## Ba₂Ru₃O₁₀ (space group P-1, triclinic), neutral oxygen-site vacancy (site 2 of 4), 30-atom cell, from the pure elements
HSE06 results
remark: doubtful: it includes the strain energy of another functional's geometry
defect formation energy: -0.22 eV

## MgRhSb(110) surface (space group F-43m, cubic), 13.1 Å film
LDA results
remark: doubtful: it includes the strain energy of another functional's geometry
surface energy: 1.14 J/m2

## SrSnF₆ (space group R-3m, rhombohedral)
PET-MAD-S 1.6 (machine-learned potential) results
volume: 13.8 Å³/atom

## InAsF₆(11-20) surface (space group R-3, rhombohedral), 15.2 Å film
r²SCAN+SOC results
remark: doubtful: it includes the strain energy of another functional's geometry
surface energy: 0.09 J/m2

## CaMgTe2Mo2O12 (space group P-4)
r²SCAN+rVV10 results
onset of strong absorption (10 per μm): 3.443 eV
reflectance at 589 nm: 15.70 %
refractive index at 589 nm: 2.312
extinction coefficient at 589 nm: 0.000
refractive index at 193 nm: 2.334
extinction coefficient at 193 nm: 0.935

## trirutile-type MgBi₂O₆, sodium substitutional on bismuth, 1 in 8
HSE06 results
calculated widest gap near the Fermi level: 0.689 eV
calculated gap between filled and empty levels: 0.141 eV
net spin moment of the cell: 4 μB
largest spin moment on one atom: 0.857 μB
experiment: undoped MgBi2O6 (P42/mnm): band gap 1.8 eV (powder, optical band gap)

## LaAuZn₂Si(100) surface (space group Imm2, orthorhombic), 12.7 Å film
PBEsol results
surface energy: 1.33 J/m2

## In2PSb (space group P-3m1)
r²SCAN+D3(BJ) results
energy of formation: -0.08 eV/atom

## Ba₃Pd₃GaSi₂Ge₆ (space group Fmm2, orthorhombic)
r2SCAN results
calculated band gap: 0.00 eV

## W₃ReS₂Se₆ (space group Pm, monoclinic), neutral tungsten-site vacancy (site 1 of 3), 24-atom cell, from the pure elements
HSE06 results
remark: doubtful: it includes the strain energy of another functional's geometry
defect formation energy: 5.60 eV

## Fe₂Rh₃Cu(10-10) surface (space group P-3m1, trigonal), 3.6 Å film
r2SCAN results
density of states within about 0.2 eV of the Fermi level: 0.734 states/eV per atom
spin polarisation near the Fermi level: -63.33 %
largest spin moment on one atom: 3.461 μB

## Ta₂W₃S₁₀ (space group Cm, monoclinic), nanosheet, 1 layer
rVV10 results
work function: 5.86 eV